We ran HSE06 on the (001) surface of LaAl3O6 (C2/c) (8.2 Å film) and found that its theoretical smallest direct gap is 4.771 eV.

We ran HLE16 on the (100) surface of RbLiCl2 (Cmcm) (10.2 Å film) and found that its theoretical smallest direct gap is 5.971 eV.

We ran HISS+SOC on Cs2PbF6 (P-3m1) and found that its theoretical smallest direct gap is 6.831 eV.

Experiment gives bulk WO2Cl2 (Cc) a band gap of 2.8 eV (UV-vis diffuse reflectance). When an atomically thin sheet of WO2Cl2 (No. 9) (layer count 1) is calculated with MGGAC, the theoretical smallest direct gap is 2.822 eV.

When a (010)-oriented SnAg2Se3 surface (No. 36) (film thickness 11.0 Å) is calculated with HLE16, the theoretical smallest direct gap is 1.167 eV.

When a (001)-oriented ZrCu4S4 surface (No. 121) (film thickness 5.3 Å) is calculated with MS0, the theoretical smallest direct gap is 2.097 eV.

We ran HSE06 on InTlF3 (No. 12) and found that its theoretical smallest direct gap is 3.679 eV.

We ran HSE06 on the (001) surface of SrSeO4 (Cmcm) (11.3 Å film) and found that its theoretical smallest direct gap is 6.278 eV.